According to GW (G0W0@PBE), InAl₂Sb₃ (space group P3m1) has a calculated VBM–CBM gap of 1.20 eV.

At the GFN1-xTB (tight binding) level, W (space group Im-3m) (+2% biaxial strain in the (111) plane) shows a volume per atom of 17.6 Å3/atom. Experiment gives unstrained W (Im-3m) a volume of 15.85 Å³/atom (diffraction).

According to PET-OMat-S (machine-learned potential), YLi₂B₂C (space group I4/mmm) has an isotropic shear modulus μ (Hill approximation) of 38.13 GPa, a polycrystalline Young's modulus (Hill) of 98.78 GPa, a single-crystal elastic constant C11 of 139.0 GPa, a single-crystal elastic constant C12 of 113.6 GPa, a single-crystal elastic constant C13 of 12.07 GPa and a single-crystal elastic constant C33 of 177.0 GPa.

According to HSE06, InP (2 GPa) has a calculated direct band gap of 1.660 eV. When InP (F-43m) at ambient pressure is measured, the band gap is 1.42 eV.

According to PBEsol, NbAs (space group I4₁md) (remark: without LO-TO splitting) has a maximum zone-center phonon frequency (no LO-TO splitting) of 274 cm^-1. When it is measured, the highest zone-centre phonon is 275 cm⁻¹ (body-centred tetragonal, non-centrosymmetric (C4v), single crystal, 300 K, Raman spectroscopy).

At the r2SCAN level, VMoC (space group I-4m2) shows a product of resistivity and electron mean free path along the c direction of 34.55 10⁻¹⁶ Ω m², a VRH Poisson's ratio of 0.272, a polycrystalline longitudinal sound velocity of 7.103 km s⁻¹, a speed of sound (shear waves, polycrystal) of 3.977 km s⁻¹ and a Debye temperature from elastic constants of 578.6 K.

According to rev-vdW-DF2, CdCl2-type CdBr₂ (biaxially strained by +1.2% in the (0001) plane) has a softest optical mode frequency at q = 0 (negative if unstable) of 75.55 cm^-1, a κl,avg (300 K) of 1.413 W/(m·K), a κL (⊥ c, 300 K) of 1.787 W/(m·K), a c-axis lattice thermal conductivity at 300 K of 0.665 W/(m·K) and an average κL at 300 K (isotopically pure) of 1.417 W/(m·K).

At the PET-OMAD-S (machine-learned potential) level, cubic SrF₂ shows a volume per atom of 15.9 Å3/atom. As measured, it has a volume of 16.26 Å³/atom (diffraction).